Computed values

CaAu2O3 (space group Pccm) was studied in DFT-r2SCAN, where its crystal density equals 9.31 g cm⁻³, its crystal binding energy relative to isolated atoms equals 4.00 eV per atom and its density of states at the Fermi level equals 0.07 per eV per atom. Ba4Sb2IBr (space group R-3m, No. 166) was studied in r2SCAN with spin-orbit coupling, where its r²SCAN spin-splitting energy ΔE at the VBM equals 0.000 meV, its valence-band-edge Rashba constant calculated with r²SCAN equals 0.00 eV Å, its conduction-band-edge spin splitting calculated with r²SCAN equals 0.000 meV, its r2SCAN Rashba coefficient α_R at the CBM equals 0.00 eV Å and its ΔE_valley (VBM, r2SCAN) equals 0.000 meV. Mn4Al4C (space group I4/mmm, No. 139) was studied in DFT-PBE, where its volume equals 12 Å³ per atom. Within DFT-r2SCAN, Na2W3Mo3S6 (space group P-6, No. 174) is found to have a volume of 20 Å³ per atom. Within DFT-PBE, Ba2MgAs2 (space group Ibam, No. 72) is found to have a crystal density of 4.59 g cm⁻³, an E_compound − E_competing phases of -22 meV atom⁻¹ and a crystal binding energy relative to isolated atoms of 3.30 eV per atom. Within DFT-r2SCAN, NaScSn (space group Pnma) is found to have a shear modulus μ of 16 GPa and a Young's modulus of 42 GPa. Within DFT-PBEsol, TiCrAs2 (space group P-3m1, No. 164) is found to have a largest local moment of 2.26 μB, a μ_0M_s of 0.00 T, a magnitude of the spin polarization at the Fermi level of 0.0 % and an energy change from FM to the most stable non-FM ordering of -30 meV per magnetic atom. Cs2Cd2In (space group I4/mmm) was studied in DFT-r2SCAN, where its volume equals 41 Å³ per atom. Within DFT-PBE, Tl2TeCl6 (space group Fm-3m, No. 225) is found to have a volume of 31 Å³ per atom. As measured, it has a volume of 28.68 Å³/atom (diffraction). CaMn2O4 (space group Pbcm) was studied in r2SCAN+U+rVV10, where its computed minimum direct energy gap equals 2.18 eV. TmPaO4 (space group P4/mmm) was studied in DFT-r2SCAN, where its volume equals 13 Å³ per atom. Within DFT-r2SCAN, GdTiO3 (space group Pnma) is found to have a net magnetic moment μ of 1.2 μ_B/atom. Experiment gives GdTiO3 (Pnma) a net moment of 1.2 μB/atom (by magnetometry, on a single crystal). MgTi2VPd2 (space group P4/mmm, No. 123) was studied in DFT-r2SCAN, where its shear modulus μ equals 47 GPa and its Young's modulus equals 126 GPa. Within DFT-r2SCAN, Pr2NiCoO6 (space group R-3, No. 148) is found to have an E_form of -2.5 eV per atom. Within HSE06 under pressure (with r2SCAN's cells and pressures), Na3AlAs2 (space group Ibam, No. 72) is found to have a HSE06 band gap volume deformation potential of -4.20 eV and a HSE06 volume deformation potential of the minimum direct band gap of -3.86 eV. Within r2SCAN+U+rVV10, MnO(OH) (space group Pmn21, No. 31) is found to have a volume of 8 Å³ per atom. Experiment gives MnO(OH) (Pnma) a volume of 8.72 Å³/atom (diffraction). Within DFT-r2SCAN, MgScSe2 (space group P-3m1, No. 164) is found to have a volume of 21 Å³ per atom. ZnNi3GaRuO8 (space group R3m) was studied in r2SCAN+U, where its crystal density equals 6.13 g cm⁻³. Within r2SCAN+U, NaFePdF6 (space group P312) is found to have a net magnetic moment μ of 0.0 μ_B/atom. Na2Mg3Pb2 (space group Ibam, No. 72) was studied in DFT-r2SCAN, where its E_form equals -0.2 eV per atom. Sc3Cu4Ge2 (space group P-62m, No. 189) (non-spin-polarized) was studied in DFT-r2SCAN, where its shear modulus μ equals 64 GPa and its Young's modulus equals 161 GPa. CaAl2O4 (space group P-1) was studied in DFT-r2SCAN, where its crystal density equals 3.48 g cm⁻³ and its crystal binding energy relative to isolated atoms equals 6.26 eV per atom. In experiments on CaAl2O4 (orthorhombic), the density is 2.98 g/cm³ (single crystal). Within DFT-r2SCAN, Ba3Fe3O7 (space group C2/c, No. 15) is found to have a largest local moment of 3.52 μB, a μ_0M_s of 0.00 T and an energy change from FM to the most stable non-FM ordering of -83 meV per magnetic atom. Within DFT-HSE06, MgHfP2 (space group R-3m, No. 166) is found to have a net magnetic moment μ of 0.0 μ_B/atom.